* perovskite BaTiO3 with 2 Al for Ti and 1 O vacancy in 8 formula units, lowest arrangement found, stress-free, space group P4mm, pseudocubic axes a ≤ b ≤ c: DFT-LDA (remark: not checked against measurements) unit-cell dimension a 3.889 Å, b-axis length 3.889 Å, lattice constant c 4.007 Å, volume per f.u. 60.60 Å^3, average M–X–M angle between connected octahedra 173.8 degrees
* zinc blende ZnO with Sr on 4.17% of the cation sites, stress-free, one quasi-random Zn46Sr2O48 cell: DFT-LDA (remark: not checked against measurements) a-axis length 4.524 Å
* anatase-type TiO2 with Ti-site co-doping by 1 Y and 1 Ta per 8 formula units, lowest arrangement found, stress-free, space group P1, the ideal anatase cell's axes a ≤ b: r2SCAN+rVV10 (remark: not checked against measurements) unit-cell dimension a 3.785 Å, b-axis length 3.846 Å, lattice constant c 10.096 Å, volume per f.u. 36.74 Å^3, maximum deviation of the cell angles from 90° 0.4 degrees
* polar orthorhombic Hf0.5Zr0.5O2 (space group 29) with cation-site Be at 3.12% and compensating O vacancies on 1.56% of the O sublattice, (001) film at -2% biaxial strain, one quasi-random Zr16Hf15BeO63 cell: DFT-LDA (remark: not checked against measurements) a-axis length 5.087 Å, b-axis lattice constant 4.895 Å, c 5.101 Å
* rutile-structured TiO2 with Ti-site co-substitution of 1 Al and 1 Ta per 8-f.u. supercell, lowest arrangement found, (110) film at +2% biaxial strain, space group P1, the ideal rutile cell's axes a ≤ b: GGA-PBEsol (remark: not checked against measurements; for one orientation of the dopants) unit-cell dimension a 4.614 Å, b-axis length 4.617 Å, lattice constant c 3.008 Å, volume per f.u. 32.02 Å^3, maximum deviation of the cell angles from 90° 2.0 degrees
* polar orthorhombic (Pca21) ZrO2 with Al on 6.25% of the cation sites and compensating vacancies on 1.56% of the O sites, (111) film at +2% biaxial strain, one quasi-random Zr30Al2O63 cell: DFT-LDA (remark: not checked against measurements; the polar phase is strongly distorted) a-axis length 5.236 Å, b-axis lattice constant 5.030 Å, c 5.036 Å
* NaCl-type InTe: GGA-PBEsol (remark: without dispersion, so weakly bound layers or chains may lie too far apart) unit cell dimension a 6.161 Å; vs expt.: a = 6.154 Å
* Sr4Ti3O10 member of the Ruddlesden-Popper homologous series, (001) film at -3% biaxial strain, space group Cmce, the ideal Ruddlesden-Popper cell's axes a ≤ b: GGA-PBEsol (remark: not checked against measurements; the Ruddlesden-Popper cell can't hold tilts that may lower it) unit-cell dimension a 3.770 Å, b-axis length 3.770 Å, lattice constant c 28.779 Å, volume per f.u. 204.52 Å^3, average M–X–M angle between connected octahedra 167.7 degrees
* NaCl-type GaN with 8.33% Zn and 4.17% Nb substitution on the cation sublattice, stress-free, one quasi-random Ga42Zn4Nb2N48 cell: r2SCAN+rVV10 (remark: not checked against measurements) a-axis length 4.236 Å
* Mg-doped wurtzite BeO with Mg on 25% of cation sites, stress-free, one quasi-random Be36Mg12O48 cell: HSE (remark: not checked against measurements) a-axis length 2.843 Å, c 4.504 Å
* polar orthorhombic ZrO2 (space group 29) with cation-site Sr at 3.12% and compensating O vacancies on 1.56% of the O sublattice, (001) film at +3% biaxial strain, one quasi-random Zr31SrO63 cell: GGA-PBEsol (remark: not checked against measurements) a-axis length 5.425 Å, b-axis lattice constant 5.207 Å, c 5.009 Å
* TiO2 (anatase, 8 f.u.) with Al on 1 of the Ti sites and Cl on 1 of the O sites, lowest arrangement found, stress-free, space group P1, the ideal anatase cell's axes a ≤ b: r2SCAN+rVV10 (remark: not checked against measurements) unit-cell dimension a 3.742 Å, b-axis length 3.907 Å, lattice constant c 9.462 Å, volume per f.u. 34.58 Å^3, maximum deviation of the cell angles from 90° 0.3 degrees
* ZnO in the flat-layer P6_3/mmc-type hexagonal structure (planarity imposed), 25% of cation sites occupied by Be, stress-free, one quasi-random Zn36Be12O48 cell: r²SCAN (remark: not checked against measurements) a-axis length 3.210 Å, c 4.687 Å
* NaCl-type GaN with 16.7% Ca and 8.33% Ta substitution on the cation sublattice, stress-free, one quasi-random Ga36Ca8Ta4N48 cell: r²SCAN (remark: not checked against measurements) a-axis length 4.459 Å
* orthorhombic Ga1 Pd1 Sc1 (Pnma), axes b < a < c: r²SCAN unit cell dimension a 6.301 Å, cell length b 4.366 Å, lattice constant c 7.527 Å; vs expt.: a = 6.281, b = 4.358, c = 7.552 Å (X-ray diffraction, on the paper's own axes)
* AlN in the flat-layer P6_3/mmc-type hexagonal structure (planarity imposed), 50% of cation sites occupied by Sc, clamped to the wurtzite phase's (0001) plane at +1% biaxial strain, one quasi-random Al24Sc24N48 cell: r2SCAN+rVV10 (remark: not checked against measurements) a-axis length 3.418 Å, c 4.422 Å